Simulation summary

Hf3PtS8 (#166); HSE; calculated smallest direct gap 1.702 eV
BiSbTe3, nanosheet; HSE; calculated smallest direct gap 1.426 eV
anatase-type ZrO2 (I41/amd), +1.5% uniaxial strain along [001]; LDA; calculated smallest direct gap 4.159 eV [lab value: unstrained ZrO2 (monoclinic, P21/c): smallest direct gap = 5.3 eV (electron energy loss spectroscopy)]
Ge2SeTe (#166); HSE06@PBE; calculated smallest direct gap 0.452 eV
HgIn2S4 (#82), at 2 gigapascals; GLLB-SC; calculated smallest direct gap 2.192 eV [lab value: HgIn2S4 (Fd-3m) at ambient pressure: smallest direct gap = 1.75 eV (optical reflection)]
Al4SSe3 (#156); HSE06@PBE; calculated smallest direct gap 3.058 eV
Cs3F7Ti (#127), +1.2% equibiaxial strain in (001); GGA-PBE; calculated smallest direct gap 3.173 eV
AsGa4P3 (#160); r²SCAN; calculated smallest direct gap 1.655 eV